CsBiCdTe₃ (Cmcm) by r2SCAN+rVV10 (remark: has imaginary modes; without LO-TO splitting) -> top zone-centre optical mode 158 cm^-1
Cs₂Sn(IO₃)₆ (R-3) by r2SCAN (remark: without LO-TO splitting) -> top zone-centre optical mode 832 cm^-1
SrSe2 (I4/mcm) by r2SCAN+rVV10 (remark: without LO-TO splitting) -> top zone-centre optical mode 269 cm^-1
Au₂SnS₃ (Cmc2₁) by r2SCAN+rVV10 (remark: without LO-TO splitting) -> top zone-centre optical mode 386 cm^-1
BaTm₂NiO₅ (Pnma) by r2SCAN+U (remark: without LO-TO splitting) -> top zone-centre optical mode 620 cm^-1
In2SeS2 (P-3m1) by r2SCAN+rVV10 (remark: has imaginary modes; without LO-TO splitting) -> top zone-centre optical mode 290 cm^-1
GaCl₂ (Pnna) by r2SCAN+rVV10 (remark: without LO-TO splitting) -> top zone-centre optical mode 381 cm^-1
Na2ZnSiO4 (Pc) by r2SCAN (remark: without LO-TO splitting) -> top zone-centre optical mode 959 cm^-1
Na₂NiV₂O₄F₆·2H₂O (P2₁/c) by r2SCAN+U (remark: without LO-TO splitting) -> top zone-centre optical mode 3631 cm^-1
BaLa₂ZnS₅ (I4/mcm) by r2SCAN (remark: without LO-TO splitting) -> top zone-centre optical mode 372 cm^-1
BiPtScO₆ (P4₂nm) by r2SCAN (remark: without LO-TO splitting) -> top zone-centre optical mode 723 cm^-1
SbBO3 (P21/c) by r2SCAN+rVV10 (remark: without LO-TO splitting) -> top zone-centre optical mode 1289 cm^-1
KPd₂F₅ (Pnma) by r2SCAN (remark: without LO-TO splitting) -> top zone-centre optical mode 558 cm^-1
Mg3B7O13S (I-4c2) by r2SCAN (remark: has imaginary modes; without LO-TO splitting) -> top zone-centre optical mode 1263 cm^-1
MnC4H4O4·4H2O (P-1) by r2SCAN+U+rVV10 (remark: without LO-TO splitting) -> top zone-centre optical mode 3478 cm^-1
CuAu-type NaBi by r2SCAN+rVV10 (remark: has imaginary modes; without LO-TO splitting) -> top zone-centre optical mode 167 cm^-1
Li2CoGeS4 (Pc) by r2SCAN (remark: without LO-TO splitting) -> top zone-centre optical mode 398 cm^-1
Pb4Fe3O8Br (P4/mmm) by r2SCAN+U (remark: has imaginary modes; without LO-TO splitting) -> top zone-centre optical mode 691 cm^-1
Ba₃CaRuO₆ (R-3c) by r2SCAN (remark: has imaginary modes; without LO-TO splitting) -> top zone-centre optical mode 577 cm^-1
AgP3O8 (C2/m) by r2SCAN (remark: has imaginary modes; without LO-TO splitting) -> top zone-centre optical mode 1296 cm^-1
CaMnMo2O8 (I-4m2) by r2SCAN+U (remark: has imaginary modes; without LO-TO splitting) -> top zone-centre optical mode 974 cm^-1
YAgHfS4 (Imma) by r2SCAN (remark: without LO-TO splitting) -> top zone-centre optical mode 349 cm^-1
C14 Cu₂Cd by r2SCAN (remark: without LO-TO splitting) -> top zone-centre optical mode 285 cm^-1
CoAsO₄ (C2/m) by r2SCAN+U+rVV10 (remark: without LO-TO splitting) -> top zone-centre optical mode 693 cm^-1
SbP₅ (Cm) by r2SCAN+rVV10 (remark: without LO-TO splitting) -> top zone-centre optical mode 458 cm^-1
Sr₃AsN (Imma) by r2SCAN+rVV10 (remark: without LO-TO splitting) -> top zone-centre optical mode 419 cm^-1
AgCd₂AlS₄ (I-42m) by r2SCAN (remark: without LO-TO splitting) -> top zone-centre optical mode 429 cm^-1
Sn₃O₄ (Pbam) by r2SCAN (remark: without LO-TO splitting) -> top zone-centre optical mode 625 cm^-1 [experiment: Sn3O4 (monoclinic, P21/c): highest zone-centre phonon 700 cm⁻¹ (film, 295 K, Raman)]
MnAlSi (I4mm) by r2SCAN (remark: without LO-TO splitting) -> top zone-centre optical mode 512 cm^-1
Sr₃HfRuO₇ (I4mm) by r2SCAN (remark: has imaginary modes; without LO-TO splitting) -> top zone-centre optical mode 718 cm^-1
half-Heusler ScPdBi (F-43m) by r2SCAN (remark: without LO-TO splitting) -> top zone-centre optical mode 192 cm^-1
In(IO3)2(OH)·H2O (P-1) by r2SCAN+rVV10 (remark: without LO-TO splitting) -> top zone-centre optical mode 3751 cm^-1